Computed values

Hf5Te (space group C2/m) | r²SCAN | shear modulus 37 GPa | Young's modulus (Y) 100 GPa
Mg$_3$BeTe$_4$ (space group No. 215) | r²SCAN | shear modulus 18 GPa | Young's modulus (Y) 46 GPa
Sr$_2$Pt$_7$Ga$_{12}$ (space group No. 174), helium at an interstitial site (He$_{\mathrm{i}}$) | r²SCAN | binding energy of an extra helium atom to the host lattice -1.78 eV | V(host + one He atom) − V(host) 4.9 Å3 | difference in total cell magnetic moment (with minus without one interstitial He atom) 0.00 Bohr magnetons
SnV$_4$O$_{12}$ (space group No. 15) | r²SCAN | K$_0$ 61 GPa
Ta$_2$MoRe (space group No. 225) | r²SCAN | density ρ 16.31 g cm⁻³ | energy relative to competing phases -16 meV atom⁻¹ | cohesive energy 7.66 eV/atom | total DOS at the Fermi energy 0.46 per eV per atom
ZrS3 (space group P21/m) | HSE06+D3 | cell volume per atom 19.8 Å^3/atom
MnFeCo$_2$ (space group No. 225) | r²SCAN | maximum atomic magnetic moment μ$_{max}$ 3.15 Bohr magnetons | saturation magnetisation μ_0M_s 2.31 T | spin polarization ratio at the Fermi energy (absolute value) 21 % | energy of the lowest non-ferromagnetic order relative to the ferromagnetic state 244 meV per magnetic atom
Al$_7$BN$_8$ (space group No. 8) | G0W0 from r²SCAN | bandgap calculated with G0W0 5.84 eV
W2Ni3Si (space group P63/mmc), (10-10) surface | r²SCAN | surface energy 3.08 J/m^2
KYS$_2$ (space group No. 166) | r²SCAN+rVV10 | cell volume per atom 25.5 Å^3/atom [experiment: volume = 25.54 Å³/atom (293 K, diffraction)]
SrZn2P2 (space group P-3m1), elements: metals | r²SCAN | minimum anti-site pair energy 3.91 eV
K$_4$SnSe$_4$ (space group No. 62) | r²SCAN+rVV10 | magnetization M 0.00 μB/atom
NdIr$_2$Zn$_9$ (110) (space group No. 141), slab: large | r²SCAN | E$_{ads}$(Cl) from r2SCAN -1.95 eV | OH adsorption energy (r2SCAN) -1.19 eV | r²SCAN adsorption energy difference ΔE_Cl − ΔE_OH -0.753 eV
KNaSe (space group P4/nmm) | r²SCAN+rVV10 | ΔH$_f$ -1.31 eV/atom
Ti$_3$Ir$_3$Al$_2$ (10$\bar{1}$1) (space group No. 160) | r²SCAN | surface energy 2.25 J/m^2
CeGa$_3$ (space group No. 194) | r²SCAN | magnetization M 0.00 μB/atom
CaZr$_7$Ta$_8$C$_{16}$ (space group No. 2) | r²SCAN | calculated band-gap energy 0.00 eV
Fe$_3$Ni$_4$Ga (space group No. 139) | r²SCAN | ΔH$_f$ -0.16 eV/atom
YTa3O9 (space group P21/m), O vacancy | the study of a defect (r²SCAN, against HSE06's band edges, with one trapped carrier's self-interaction removed) | O vacancy formation energy under O-poor conditions with the Fermi level at mid-gap -2.17 eV
TbAuIn2 (space group Cmcm) | r²SCAN | cell volume per atom 22.9 Å^3/atom
Sc$_{17}$OsMo$_3$O$_{36}$ (space group No. 1) | r²SCAN | ΔH$_f$ -3.33 eV/atom
M-YTaO4 (space group C2/c), interstitial P | r²SCAN, against HSE06's band edges | donor depth below E$_c$ 1.83 eV | acceptor ionization energy ΔE$_A$ from the valence band edge 3.89 eV | energy separation between the deepest defect level and the nearest band edge 2.79 eV
Mg$_5$NbRh$_6$ (12$\bar{3}$4) (space group No. 164) | r²SCAN | work function 3.92 eV
chalcopyrite cadmium tin phosphide (110) | r²SCAN | E$_{vac}$ − E$_{VBM}$ 5.48 eV